According to r²SCAN+rVV10, S$_{4}$Sn$_{3}$Sr (space group No. 221) has a theoretical bandgap of 0.00 eV.

According to r²SCAN+rVV10, Al$_{2}$InN$_{3}$ (space group No. 36) has a theoretical bandgap of 2.74 eV.

According to HSE06, Ca2Bi2O5 (space group P-1) has a theoretical bandgap of 3.68 eV.

At the HSE06 level, BeLiN (space group No. 14) shows a theoretical bandgap of 3.90 eV.

According to r²SCAN+rVV10, O$_{11}$V$_{6}$ (space group No. 2) has a theoretical bandgap of 0.00 eV.

According to HSE06, Er2TeO6 (space group P42/mnm) (remark: 4f levels left out) has a theoretical bandgap of 4.80 eV.

According to HSE06, Al$_{2}$Ga$_{2}$GeO$_{8}$ (space group No. 12) has a theoretical bandgap of 4.97 eV.

According to r2SCAN, MnSi$_{2}$Zr (space group No. 71) has a theoretical bandgap of 0.00 eV.

At the HSE06 level, As$_{4}$CdGeIn$_{2}$ (space group No. 121) shows a theoretical bandgap of 0.47 eV.

According to HSE06, cubic perovskite BaSiO3 (space group Pm-3m) has a theoretical bandgap of 3.15 eV.

According to HSE06, Ag3PbF6 (space group Cmmm) has a theoretical bandgap of 1.23 eV.

Experimentally, Ba5In4S7Te4 (Imm2) has a band gap of 2.13 eV (optical absorption edge). According to HSE06, Ba$_{5}$In$_{4}$S$_{7}$Te$_{4}$ (space group No. 44) has a theoretical bandgap of 2.04 eV.